Q: What does HSE03 give for orthorhombic MnFe2Ge3 (Cmmm, No. 65)?
A: The DOS near E_F (about ±0.2 eV) is 0.332 states/eV per atom, the spin polarization near the Fermi level is -0.24 % and the maximum site-projected spin moment is 3.684 μB.

Q: What does DFT (PBEsol) give for ScZrCo4 (F-43m)?
A: The DOS near E_F (about ±0.2 eV) is 1.063 states/eV per atom, the modulus of rigidity (Hill average) is 88.99 GPa, the polycrystalline Young's modulus (Hill) is 231.7 GPa, the elastic stiffness constant C11 is 285.9 GPa, the elastic stiffness constant C12 is 149.7 GPa and the elastic stiffness constant C44 is 106.4 GPa.

Task: estimate the DFT (LDA) result for tetragonal Au2In (I4/mcm, No. 140).
Answer: DOS near E_F (about ±0.2 eV) 0.265 states/eV per atom

Task: estimate the DFT (r2SCAN) result for Zr2CN (Pmmn) (on the lattice of Nb2CN).
Answer: DOS near E_F (about ±0.2 eV) 0.180 states/eV per atom

Task: estimate the DFT (PBEsol) result for tetragonal Pd4AuCu (P4/mmm, No. 123).
Answer: DOS near E_F (about ±0.2 eV) 1.323 states/eV per atom, modulus of rigidity (Hill average) 52.43 GPa, polycrystalline Young's modulus (Hill) 144.3 GPa, elastic stiffness constant C11 285.9 GPa, elastic stiffness constant C12 125.2 GPa and elastic stiffness constant C13 176.1 GPa

Q: What does DFT (PBEsol) give for Mo3Cu (Immm) (on the lattice of Mo3Ag)?
A: The DOS near E_F (about ±0.2 eV) is 0.833 states/eV per atom, the ⟨v_F⟩ is 3.864 10⁵ m/s, the intraband plasma frequency ω_p (isotropic average) is 5.111 eV and the ρ_0λ averaged over transport directions is 8.765 10⁻¹⁶ Ω m².

Q: What does DFT (r2SCAN) give for hexagonal Pd2Ge (+1.8% shear strain between [0001] and [11-20])?
A: The DOS near E_F (about ±0.2 eV) is 0.238 states/eV per atom, the strain energy E_s is 1.250 meV/atom and the σ_shear is 1.472 GPa.

Task: estimate the DFT (r2SCAN) result for L21 TiRu2Ga.
Answer: DOS near E_F (about ±0.2 eV) 0.825 states/eV per atom and ⟨v_F⟩ 3.472 10⁵ m/s

Task: estimate the hybrid DFT (HSE06) result for orthorhombic nickel monosilicide (Pnma, No. 62) (-2% uniaxial strain along [100]).
Answer: DOS near E_F (about ±0.2 eV) 0.195 states/eV per atom, strain energy E_s 1.910 meV/atom and σ (uniaxial, tension positive) -2.487 GPa

Q: What does DFT (r2SCAN) give for hexagonal TiNbAl (P63/mmc, No. 194)?
A: The DOS near E_F (about ±0.2 eV) is 0.422 states/eV per atom.

Q: What does r2SCAN+SOC give for W2VMoC4 (R3m)?
A: The DOS near E_F (about ±0.2 eV) is 0.550 states/eV per atom.

Q: What does DFT (LDA) give for monoclinic NaNiO2 (sodium nickel dioxide) (P21/c, No. 14) (+4.5% shear strain between [100] and [010])?
A: The DOS near E_F (about ±0.2 eV) is 0.310 states/eV per atom, the spin polarization near the Fermi level is 68.52 % and the maximum site-projected spin moment is 0.675 μB.
Experimentally, unstrained NaNiO2 (monoclinic Jahn-Teller distorted layered structure, C2/m) has an ordered moment of 1 μB (powder, for Ni, neutron diffraction).